Simulation summary

nickeline (NiAs), at 15 GPa
functional: GGA-PBEsol
remark: without LO-TO splitting
ω_max(Γ): 347 cm^-1

Ag₂InSn (P4/mmm)
functional: r2SCAN+rVV10+SOC
average volume per atom: 21 Å3/atom

L12 ZrIr₃ (Pm-3m)
functional: GGA-PBEsol
remark: without LO-TO splitting
ω_max(Γ): 211 cm^-1

Y₂C (R-3m)
functional: GGA-PBEsol
in-plane ρ_0 × λ (⊥ c): 14.05 10⁻¹⁶ Ω m²
c-axis resistivity scaling figure of merit (ρ_0λ): 34.52 10⁻¹⁶ Ω m²

MoPt2-type VPt₂ (Immm)
functional: GGA-PBEsol
average volume per atom: 14 Å3/atom
measured: volume = 14.39 Å³/atom (diffraction)

galena (PbS) (Fm-3m), -1.5% biaxial strain in the (001) plane
functional: LAK
calculated minimum direct band gap: 1.181 eV
measured: unstrained PbS (rocksalt, Fm-3m): smallest direct gap = 0.41 eV (300 K, direct)

HfSiC₂ (R3m), -0.5% biaxial strain in the (0001) plane
functional: MACE-MPA-0 (machine-learned potential)
strain energy E_s: 0.514 meV/atom
mean in-plane normal stress in the tension-positive convention: -1.242 GPa

HfMoWC₂ (R3m)
functional: MACE-MPA-0 (machine-learned potential)
formation energy from the elements: -0.2 eV atom⁻¹

TiB₂ (P6/mmm), on the lattice of ZrB2
functional: r²SCAN
density of states within about 0.2 eV of the Fermi energy: 0.153 states/eV per atom
avg. Fermi velocity v_F: 4.422 10⁵ m/s
Drude ħω_p (rms average over x, y and z): 3.396 eV
ω_p (basal plane): 3.416 eV
⟨ρλ⟩ (orientational average): 24.66 10⁻¹⁶ Ω m²
in-plane ρ_0 × λ (⊥ c): 23.96 10⁻¹⁶ Ω m²

3R-CaSi₂ (R-3m)
functional: PET-OMAD-S (machine-learned potential)
remark: without LO-TO splitting
ω_max(Γ): 414 cm^-1
measured: CaSi2 (layered Zintl phase, R-3m): highest zone-centre phonon = 415 cm⁻¹ (powder, Raman spectroscopy)

Zn₂SeTe (P-4m2)
functional: GGA-PBEsol
lattice constant a: 4.146 Å
c-axis lattice parameter: 5.835 Å
density ρ: 5.585 g cm⁻³
mean nearest-neighbour distance: 2.505 Å
minimum first-shell coordination distance d_min of Se: 2.473 Å
longest Se–neighbour distance in the first coordination sphere: 2.473 Å

zinc-blende ZnTe, +3% uniaxial strain along [111]
functional: GGA-PBEsol
average volume per atom: 28 Å3/atom
measured: unstrained ZnTe (F-43m): volume = 28.08 Å³/atom (diffraction)

BaCu2Se2 (I4/mmm)
functional: PET-OMAD-S (machine-learned potential)
remark: without LO-TO splitting
ω_max(Γ): 175 cm^-1

half-Heusler LiZnP, -1% uniaxial strain along [001]
functional: LDA
calculated minimum direct band gap: 1.753 eV

YP (Fm-3m)
functional: r²SCAN
average volume per atom: 23 Å3/atom
measured: volume = 22.57 Å³/atom (diffraction)

ScAlN₂ (P-4m2), +1.5% biaxial strain in the (100) plane, other dimensions held
functional: GLLB-SC
effective mass of electrons: 0.73 m_e